Calculated properties

1. Al1 In1 Te3 (Cc, #9): HSE06 computed band gap Eg 1.61 eV
2. O7 Si2 V2 (P1̄, #2): HSE06 computed band gap Eg 3.22 eV
3. Mn2 Nb2 O9 Zn2 (P3̄c1, #165): r2SCAN computed band gap Eg 1.66 eV
4. BaBPO5 (P3221): HSE06 computed band gap Eg 7.55 eV
5. P2 Se6 Sn2 (Pc, #7): HSE06 computed band gap Eg 2.00 eV; vs observed: band gap = 2.0 eV (77 K)
6. CdZnGe2P4 (I-4): HSE06 computed band gap Eg 1.86 eV
7. Bi2 Ca1 O6 (P3̄1m, #162): HSE06 computed band gap Eg 2.63 eV
8. Li3PrS3 (R-3): HSE06 (remark: 4f levels left out) computed band gap Eg 3.69 eV
9. ordered Mg₀.₇₅Zn₀.₂₅S (P4̄3m, #215): HSE06 computed band gap Eg 4.08 eV
10. Al1 O4 Si1 Tl1 (P2₁/c, #14): DD-RSH-CAM with spin-orbit coupling computed band gap Eg 6.16 eV
11. Lu1 O6 Sb1 Sn1 (P312, #149): r2SCAN computed band gap Eg 3.60 eV
12. Br1 In1 Te1 (P2₁/c, #14): HSE06 computed band gap Eg 2.52 eV
13. GaAl2P3 (Cc): HSE06 computed band gap Eg 2.28 eV
14. I2 O5 Sb4 (P2₁/c, #14): HSE06 computed band gap Eg 2.55 eV
15. O5 Se1 Sn1 (C2/c, #15): HSE06 computed band gap Eg 3.78 eV
16. ordered ZnSn₀.₅Ge₀.₅P₂ (I4̄, #82): HSE06 computed band gap Eg 1.90 eV
17. MgHg2CdS4 (I-42m): r²SCAN+rVV10 computed band gap Eg 1.12 eV
18. Ge1 Rb1 S3 Tl1 (C2/m, #12): G0W0 with spin-orbit coupling computed band gap Eg 3.23 eV
19. ordered CuTe₀.₂₅S₀.₇₅ (Pmn2₁, #31): HSE06 computed band gap Eg 0.00 eV
20. Sr2PrSbO6 (P21/c): HSE06 (remark: 4f levels left out) computed band gap Eg 5.54 eV
21. Ge1 Te1 Tm2 (R3̄m, #166): HSE06 (remark: 4f levels left out) computed band gap Eg 0.00 eV
22. inverse spinel Mg₂SnO₄ (Imma, #74): HSE06 computed band gap Eg 4.48 eV
23. Al1 Ga2 N3 (Cmc2₁, #36): G0W0 with spin-orbit coupling computed band gap Eg 4.42 eV; vs observed: Al1 Ga2 N3 (alloy, P63mc): band gap = 4.09 eV (film, photoluminescence peak)
24. GaAlSb2 (P-4m2): DD-r²SCANH with spin-orbit coupling computed band gap Eg 0.85 eV